{"compound": "CdK3P2Rb", "space_group": "R3m, no. 160", "method": "rSCAN", "hole mass (harmonic mean over directions) [m_e]": 2.377}
{"compound": "Ag4Au3Cu2Sn3", "space_group": "P3m1, no. 156", "method": "r2SCAN", "formation energy [eV per atom]": 0.15}
{"compound": "Au2BiK4P", "space_group": "Amm2, no. 38", "method": "PBEsol", "formation energy [eV per atom]": -0.42}
{"compound": "Ni3Pt5Si4", "space_group": "I-42m, no. 121", "system": "I-42m site ordering, fraction of unlike pairs = 42%", "method": "PBEsol", "formation energy [eV per atom]": -0.63}
{"compound": "NiPtSi4", "space_group": "P2_12_12, no. 18", "method": "SCAN", "density of states within about 0.4 eV of the Fermi level [states/eV per atom]": 0.333}
{"compound": "ordered Cd0.25Hg0.75S0.25Te0.75", "space_group": "Amm2, no. 38", "method": "PBEsol", "volume [Å³ per atom]": 32.1}
{"compound": "La2STeH2", "space_group": "P-3m1", "system": "+1% uniaxial strain along [1-100]", "method": "HSE06", "mean transverse strain [%]": -0.209}
{"compound": "C3NbTa3W2", "space_group": "P3m1, no. 156", "system": "P3m1 site ordering, fraction of unlike pairs = 0%", "method": "r2SCAN+SOC", "volume [Å³ per atom]": 13.4}
{"compound": "Al2GaP2As", "space_group": "I4mm", "method": "PBEsol", "volume [Å³ per atom]": 16.9}
{"compound": "NbAs", "space_group": "I41md", "system": "+1.12% shear strain between [001] and [110]", "method": "WC", "energy relative to the unstrained cell [meV/atom]": 0.367, "shear stress [GPa]": 0.776}
{"compound": "F2HK", "space_group": "P6_3/mmc, no. 194", "system": "fixed TlHF2 cell", "method": "mBJ", "mean electron effective mass [electron masses]": 0.80}
{"compound": "CdO4Sn3", "space_group": "P4mm, no. 99", "method": "HSE06@PBE", "computed band gap [eV]": 0.88}
{"compound": "Al5Hf2Ir", "space_group": "C2/m, no. 12", "system": "fixed Ti2IrAl5 cell", "method": "r2SCAN", "mean distance to the nearest neighbour [Å]": 2.749, "mean distance from the Hf site to its 12 nearest neighbours [Å]": 2.787}
{"compound": "Co3Mn2NiPd2", "space_group": "P-4m2, no. 115", "method": "MACE-MPA-0 (machine-learned potential)", "remark": "without LO-TO splitting", "highest zone-center phonon frequency [cm⁻¹]": 222}
{"compound": "RhSn", "space_group": "C2/m", "method": "PET-MAD-S 1.6 (machine-learned potential)", "energy relative to the P213 structure [meV/atom]": 60.14}
{"compound": "Cl6GaSb", "space_group": "C2, no. 5", "method": "HSE06+D3", "volume [Å³ per atom]": 27.5, "measured": "Cl6GaSb (P21/c): volume = 29.48 Å³/atom (diffraction)"}